First-principles data

Al3In5N8 (C2/m) (ε_biax = +1% in the (010) plane) was studied in DFT (r2SCAN), where its unit-cell edge length a equals 11.06 Å, its unit-cell edge length b equals 6.257 Å, its c-axis length equals 5.486 Å, its theoretical density equals 7.112 g/cc, its average nearest-neighbor distance equals 2.171 Å and its min. N–1NN distance equals 2.115 Å. Within r2SCAN0, Cr3LiO8 (Pnnm) (uniaxially strained by +1% along [001]) (remark: not the ground state) is found to have a maximum local spin moment of 2.431 Bohr magnetons. VHf3O8 (Amm2) was studied in PET-OMat-S (machine-learned potential), where its lowest optical-branch frequency at the BZ center (negative for an imaginary mode) equals -78.93 1/cm. Within DFT (r2SCAN), Ti2PbSrO6 (Imm2) (uniaxially strained by -1.5% along [001]) is found to have a me* of 0.74 m_e. When ZnCr2S4 (Fd-3m) is measured, the volume is 17.78 Å³/atom (diffraction). spinel zinc thiochromite was studied in DFT (r2SCAN), where its atomic volume equals 17.9 Å³ per atom. Within DFT (r2SCAN), ZrCo6Ge3Si3 (P-6m2) is found to have an atomic volume of 12.4 Å³ per atom. cubic RbCdF3 (Pm-3m) was studied in r2SCAN+D4, where its atomic volume equals 17.1 Å³ per atom. SnPd2Li (Fm-3m) was studied in PET-MAD-S 1.6 (machine-learned potential), where its lowest optical-branch frequency at the BZ center (negative for an imaginary mode) equals 114.0 1/cm. Within HSE06@PBE, an ultrathin sheet of Ga8Te2Se5S (remark: doubtful) is found to have an electron affinity of 3.49 eV. tetratantalum hafnium pentacarbide (HfTa4C5) (Immm) (uniaxially strained by -0.5% along [001]) was studied in DFT (r2SCAN), where its longest C–neighbour distance in the first coordination sphere equals 2.271 Å and its mean transverse normal strain equals 0.116 %. BaMg2Bi2 (P-3m1) (+2.4% uniaxial strain along [0001]) was studied in DFT-LDA, where its mean transverse normal strain equals -0.555 %. Experiment gives MgSiO3 (enstatite, Pbca) a band gap of 8.8 eV (300 K, normal-incidence specular reflectance). MgSiO3 (R3c) was studied in HSE06@PBE, where its calculated direct band gap equals 7.624 eV. Within DFT (PBE), Ti2LaKO6 (Amm2) (applied [001]–[100] shear of +3.6%) is found to have a total energy per atom referenced to zero strain of 4.298 meV/atom and a τ of 3.171 GPa. HfGe2N4 (Pm) was studied in DFT (PBE), where its atomic volume equals 14.1 Å³ per atom. Within DFT (r2SCAN), HfSeS (P3m1) is found to have a calculated direct band gap of 1.890 eV. Within DFT (PBEsol), AlIn3O6 (R3) is found to have a unit-cell edge length a of 5.337 Å, a c-axis length of 14.07 Å, a theoretical density of 6.710 g/cc, an average nearest-neighbor distance of 1.996 Å, a min. In–1NN distance of 2.108 Å and a longest In–neighbour distance in the first coordination sphere of 2.275 Å. Within r2SCAN+rVV10, TaNb2TiC4 (P2/m) is found to have a formation energy of -0.84 eV per atom. Within PBE0, AlGa3Y2N6 (P3m1) is found to have a calculated direct band gap of 3.312 eV. In the lab, GaSe (phase not stated) shows a hole mass of 0.5 m_e (density-of-states, approximate value, p-type, Hall constant). gamma-gallium monoselenide (ε_biax = +1.2% in the (0001) plane) was studied in DFT (r2SCAN), where its hole conductivity effective mass (directional harmonic mean) equals 0.288 m_e. Within SevenNet-l3i5 (machine-learned potential), AlGa5N5Sb (Cm) (remark: without LO-TO splitting) is found to have a highest optical phonon frequency at Γ of 779 1/cm. Within hybrid DFT (HSE06), Y3Sc4N7 (Cm) is found to have a calculated energy band gap of 1.02 eV. As measured, LaNbO4 (monoclinic fergusonite, C2/c) has a = 5.558, b = 11.529, c = 5.201 Å (300 K, I2/a setting, powder XRD, on the paper's own axes). As measured, unstrained LaNbO4 (monoclinic, C2/c) has a density of 5.906 g/cm³ (powder, X-ray density, XRD unit cell). fergusonite lanthanum orthoniobate (ε_biax = +1.5% in the (001) plane) was studied in DFT (PBEsol), where its unit-cell edge length a equals 7.350 Å, its unit-cell edge length b equals 11.58 Å, its c-axis length equals 5.185 Å, its theoretical density equals 5.943 g/cc, its average nearest-neighbor distance equals 1.972 Å and its min. O–1NN distance equals 1.855 Å. Cd4Te3Se (P-43m) (ε_biax = +1.5% in the (111) plane) was studied in DFT-LDA (remark: without LO-TO splitting), where its highest optical phonon frequency at Γ equals 170 1/cm. Experimentally, unstrained BaZrO3 (Pm-3m) has a band gap of 4.93 eV (powder, diffuse reflectance). Within PBE0, cubic BaZrO3 (Pm-3m) (+2% biaxial strain in the (110) plane) is found to have a calculated energy band gap of 5.21 eV.